| compound | space group | case | functional | result | observed |
|---|---|---|---|---|---|
| CuAu-ordered Ga2PAs | P-4m2, No. 115 | - | PBE+rVV10L | shear modulus (Hill average) 45.81 GPa; Young's modulus (Hill average) 113.3 GPa; elastic constant C11 141.7 GPa; elastic constant C12 23.84 GPa; elastic constant C13 50.23 GPa | - |
| Rb-Mg-Bi compound RbMgBi | P4/nmm, No. 129 | on the lattice of KMgBi | PET-OMAD-S (machine-learned potential) | shear modulus (Hill average) 11.99 GPa; Young's modulus (Hill average) 31.11 GPa; elastic constant C11 48.27 GPa; elastic constant C12 13.89 GPa; elastic constant C13 16.87 GPa; elastic constant C33 39.43 GPa | - |
| cadmium aluminum oxide (CdAl2O4) | Imma, No. 74 | - | SevenNet-l3i5 (machine-learned potential) | shear modulus (Hill average) 75.76 GPa; Young's modulus (Hill average) 200.2 GPa; energy relative to the Cmcm structure 83.38 meV/atom; Poisson's ratio (Hill average) 0.321; longitudinal speed of sound in a polycrystal 7.592 km/s; transverse speed of sound in a polycrystal 3.896 km/s | - |
| yttrium indium nitride (YInN2) | R-3m, No. 166 | on the lattice of ScInN2 | PET-OMat-S (machine-learned potential) | shear modulus (Hill average) 112.8 GPa; Young's modulus (Hill average) 294.5 GPa; elastic constant C11 425.0 GPa; elastic constant C12 179.5 GPa; elastic constant C13 176.1 GPa; elastic constant C33 367.4 GPa | - |
| wurtzite ZnSe | P63mc | started as wurtzite | DFT (PBEsol) | shear modulus (Hill average) 28.11 GPa; Young's modulus (Hill average) 73.78 GPa; elastic constant C11 105.8 GPa; elastic constant C12 50.57 GPa; elastic constant C13 38.28 GPa | ZnSe (F-43m): shear modulus 29.1 GPa, Young's modulus 67 GPa (polycrystal, standard CVD) |
| vacancy-ordered double perovskite Rb2SnCl6 | - | - | BLYP | shear modulus (Hill average) 4.64 GPa; Young's modulus (Hill average) 12.04 GPa; elastic constant C11 14.75 GPa; elastic constant C12 7.41 GPa; elastic constant C44 5.43 GPa | - |
| Ru-Pd-Sn compound RuPdSn8 | I-4c2, No. 120 | - | SevenNet-0 (machine-learned potential) | shear modulus (Hill average) 10.54 GPa; Young's modulus (Hill average) 29.77 GPa; elastic constant C11 80.31 GPa; elastic constant C12 55.01 GPa; elastic constant C13 45.83 GPa; elastic constant C33 63.90 GPa | - |
| wurtzite HgTe | - | - | DFT (PBE) | shear modulus (Hill average) 12.79 GPa; Young's modulus (Hill average) 34.08 GPa; elastic constant C11 52.31 GPa; elastic constant C12 28.07 GPa; elastic constant C13 20.47 GPa; elastic constant C33 61.86 GPa | HgTe (F-43m): shear modulus 14.7 GPa, Young's modulus 39.4 GPa (290 K, Hill average from single-crystal stiffnesses) |
| AgAl7 | R-3m | - | EAM (force field) | shear modulus (Hill average) 27.17 GPa; Young's modulus (Hill average) 73.57 GPa; elastic constant C11 123.0 GPa; elastic constant C12 66.74 GPa; elastic constant C13 63.02 GPa; elastic constant C33 123.7 GPa | - |
| Li7BiO6 | R3 | - | PET-OMAD-S (machine-learned potential) | shear modulus (Hill average) 56.87 GPa; Young's modulus (Hill average) 138.5 GPa; elastic constant C11 155.4 GPa; elastic constant C12 37.65 GPa; elastic constant C13 50.40 GPa; elastic constant C33 149.3 GPa | - |
| indium aluminum arsenide (In2AlAs3) | P3m1, No. 156 | on the lattice of In2AlSb3 | SevenNet-l3i5+D3(BJ) (machine-learned potential) | shear modulus (Hill average) 21.38 GPa; Young's modulus (Hill average) 46.99 GPa; elastic constant C11 50.51 GPa; elastic constant C12 5.76 GPa; elastic constant C13 3.05 GPa; elastic constant C33 50.96 GPa | - |
| tantalum niobium carbide (TaNb5C6) | Pmm2, No. 25 | - | PET-OMAD-S (machine-learned potential) | shear modulus (Hill average) 113.4 GPa; Young's modulus (Hill average) 297.2 GPa | - |
| TaCu | P4/mmm | - | PET-OMAD-S (machine-learned potential) | shear modulus (Hill average) 63.94 GPa; Young's modulus (Hill average) 171.2 GPa; elastic constant C11 258.1 GPa; elastic constant C12 163.3 GPa; elastic constant C13 123.2 GPa; elastic constant C33 258.1 GPa | - |
| W-Mo-Ru compound WMoRu6 | P-6m2, No. 187 | - | MACE-MPA-0 (machine-learned potential) | shear modulus (Hill average) 161.8 GPa; Young's modulus (Hill average) 416.1 GPa; elastic constant C11 539.5 GPa; elastic constant C12 186.1 GPa; elastic constant C13 212.1 GPa; elastic constant C33 620.3 GPa | - |
| Zn2TeSe | P3m1, No. 156 | - | Stillinger-Weber (force field) | shear modulus (Hill average) 30.06 GPa; Young's modulus (Hill average) 79.37 GPa; elastic constant C11 131.6 GPa; elastic constant C12 62.49 GPa; elastic constant C13 45.43 GPa; elastic constant C33 102.7 GPa | - |
| cubic HgF2 | - | - | DFT (PBE) | shear modulus (Hill average) 9.05 GPa; Young's modulus (Hill average) 26.22 GPa; elastic constant C11 133.6 GPa; elastic constant C12 61.82 GPa; elastic constant C44 1.69 GPa | - |
| Sn3C2Ge | I-4m2 | - | PET-MAD-S 1.6 (machine-learned potential) | shear modulus (Hill average) 44.85 GPa; Young's modulus (Hill average) 116.2 GPa; elastic constant C11 155.2 GPa; elastic constant C12 52.06 GPa; elastic constant C13 73.36 GPa; elastic constant C33 143.2 GPa | - |
| aluminum gallium nitride (AlGaN2) | R3m, No. 160 | - | PET-OMat-S (machine-learned potential) | shear modulus (Hill average) 114.9 GPa; Young's modulus (Hill average) 284.1 GPa; elastic constant C11 365.3 GPa; elastic constant C12 103.0 GPa; elastic constant C13 71.83 GPa; elastic constant C33 394.9 GPa | - |
| Hf4S7Se | R3m, No. 160 | - | PET-OMAD-S (machine-learned potential) | shear modulus (Hill average) 28.60 GPa; Young's modulus (Hill average) 70.59 GPa; elastic constant C11 84.78 GPa; elastic constant C12 24.95 GPa; elastic constant C13 21.27 GPa; elastic constant C33 93.47 GPa | - |
| barium titanium lead oxide (Ba2TiPbO6) | P4/mmm, No. 123 | - | MACE-MPA-0 (machine-learned potential) | shear modulus (Hill average) 69.61 GPa; Young's modulus (Hill average) 175.7 GPa; elastic constant C11 218.3 GPa; elastic constant C12 74.49 GPa; elastic constant C13 74.49 GPa; elastic constant C33 225.0 GPa | - |
| Cu2CdHfO4 | C2/m | - | MACE-MPA-0 (machine-learned potential) | shear modulus (Hill average) 27.51 GPa; Young's modulus (Hill average) 75.68 GPa; Poisson's ratio (Hill average) 0.375; longitudinal speed of sound in a polycrystal 4.513 km/s; transverse speed of sound in a polycrystal 2.016 km/s; elastic Debye temperature 275.9 K | - |
| ZrTa4C5 | R-3m | - | PET-MAD-S 1.6 (machine-learned potential) | shear modulus (Hill average) 148.5 GPa; Young's modulus (Hill average) 371.2 GPa; elastic constant C11 440.4 GPa; elastic constant C12 136.9 GPa; elastic constant C13 176.4 GPa; elastic constant C33 371.6 GPa | Ta0.8Zr0.2C (alloy, Fm-3m): Young's modulus 520 GPa (nanoindentation); ZrTa4C5 (Fm-3m): shear modulus 178 GPa (298 K, about 91% dense) |
| pyrite-type CdSe2 | Pa-3, No. 205 | - | PET-OMAD-S (machine-learned potential) | shear modulus (Hill average) 19.31 GPa; Young's modulus (Hill average) 51.75 GPa; elastic constant C11 78.51 GPa; elastic constant C12 41.59 GPa; elastic constant C44 19.90 GPa | - |
| Cd3PSb | Cmme, No. 67 | - | PET-OMat-S (machine-learned potential) | shear modulus (Hill average) 10.94 GPa; Young's modulus (Hill average) 30.15 GPa | - |